First-principles data

* anatase-type zirconia: SOGGA11-X calculated band gap Eg 7.8 eV; vs measured: ZrO2 (phase not stated): band gap 5.8 eV (gate oxide)
* Al₂Au₂Se₃Te (C2, monoclinic), at 6 GPa: DFT-PBEsol mean atomic volume 22 Å³ per atom
* Cd₆S₃SeTe₂ (C2, monoclinic), +2.4% [100]/[010] shear strain: DFT-r2SCAN (remark: without LO-TO splitting) maximum zone-center phonon frequency (no LO-TO splitting) 266 1/cm
* Y-Hf-Ni-Ga compound YHfNi₄Ga₂ (P-6m2, hexagonal): DFT-PBEsol mean density of states in a window of roughly ±0.2 eV centred on EF 0.648 states/eV per atom, Hill shear modulus 55.68 GPa, polycrystalline Young's modulus (Hill) 146.9 GPa, elastic stiffness constant C11 236.2 GPa, elastic stiffness constant C12 117.8 GPa, elastic stiffness constant C13 86.31 GPa
* L12 FePt3 (Pm-3m), +3% uniaxial strain along [110]: DFT-HSE06 (remark: not the ground state; without LO-TO splitting) maximum zone-center phonon frequency (no LO-TO splitting) 190 1/cm
* cesium thallium indium chloride CsTlIn₂Cl₄ (P2/m, monoclinic): AM05 (remark: without LO-TO splitting) maximum zone-center phonon frequency (no LO-TO splitting) 154 1/cm
* lanthanum yttrium scandium antimonide La₃YSc₄Sb₄ (I4mm, tetragonal): DFT-HSE06 mean atomic volume 28 Å³ per atom
* cadmium zinc sulfide CdZn₆S₇ (R3m, rhombohedral): Stillinger-Weber (force field) mean atomic volume 20 Å³ per atom
* BaAuZn2 (R-3m): DFT-r2SCAN mean density of states in a window of roughly ±0.2 eV centred on EF 0.639 states/eV per atom, ⟨vF⟩ 5.354 10⁵ m/s, unscreened plasma energy averaged over polarisation directions 5.084 eV, intraband plasma energy for polarisation parallel to the basal plane 5.896 eV, intraband plasma energy for polarisation parallel to the c axis 2.829 eV, ρ × λ (directional average) 13.36 10⁻¹⁶ Ω m²
* Rh-Ag-Cu compound RhAgCu₄ (F-43m, cubic): DFT-HSE06 calculated band gap Eg 0.0 eV
* tellurium dioxide (C2, monoclinic): DFT-PBEsol (remark: without LO-TO splitting) maximum zone-center phonon frequency (no LO-TO splitting) 716 1/cm; vs measured: TeO2 (P43212): highest zone-centre phonon 786 cm⁻¹ (single crystal, 85 K, Raman scattering)
* A15 V3Ga (Pm-3n), +3.6% shear strain between [110] and [001]: DFT-HSE06 (remark: doubtful: the cell isn't fully relaxed; without LO-TO splitting) maximum zone-center phonon frequency (no LO-TO splitting) 273 1/cm
* Ti-Mo-Ru compound TiMo₂Ru (Immm, orthorhombic): DFT-r2SCAN intrinsic resistivity at 300 K 10 μΩ cm
* Ag₂SeTe₂Ti (Cmc2₁, orthorhombic): DFT-HSE06 calculated band gap Eg 0.9 eV
* AcRb₂S₂Te₂Y (P2/m, monoclinic): DFT (LDA) hole effective mass mh* harmonically averaged over directions 0.404 m0
* Ta-Nb-Mo compound Ta₃Nb₂Mo (Cmmm, orthorhombic): DFT-HSE06 mean density of states in a window of roughly ±0.4 eV centred on EF 0.919 states/eV per atom, highest Γ-point phonon frequency of the simulation cell 218.0 1/cm, mixing enthalpy with respect to Cmmm Nb₅Mo and Cmmm Ta₅Mo -23.78 meV/atom
* Ti-Au-Ga compound TiAuGa (F-43m, cubic): DFT-PBEsol bulk modulus B 134 GPa
* zirconium diphosphide (P6/mmm, hexagonal), at the lattice parameters of ZrGa₂: DFT-PBEsol average nearest-neighbor distance 2.559 angstrom, average of the 3 shortest interatomic distances from the P site 2.357 angstrom
* NaAgSe (F-43m): B3PW91 mean atomic volume 24 Å³ per atom
* Nb2CSb MAX phase (P63/mmc): DFT-HSE06 bulk modulus B 191 GPa
* Nb2AsP (Pc), +3.6% shear strain between [100] and [010]: DFT-r2SCAN average nearest-neighbor distance 2.565 angstrom, shortest Nb–neighbor distance in the first coordination shell 2.549 angstrom, maximum first-shell bond length around niobium 2.615 angstrom
* Y3Ag2Ga (P4/mmm): HSE12s lowest zone-centre optic mode frequency (negative when imaginary) 67.85 1/cm
* B₂CaGeO₆ (R-3, rhombohedral): DFT-PBEsol bulk modulus B 137 GPa
* GaHKP (P3m1, trigonal): r²SCAN+D4 (remark: without LO-TO splitting) maximum zone-center phonon frequency (no LO-TO splitting) 1629 1/cm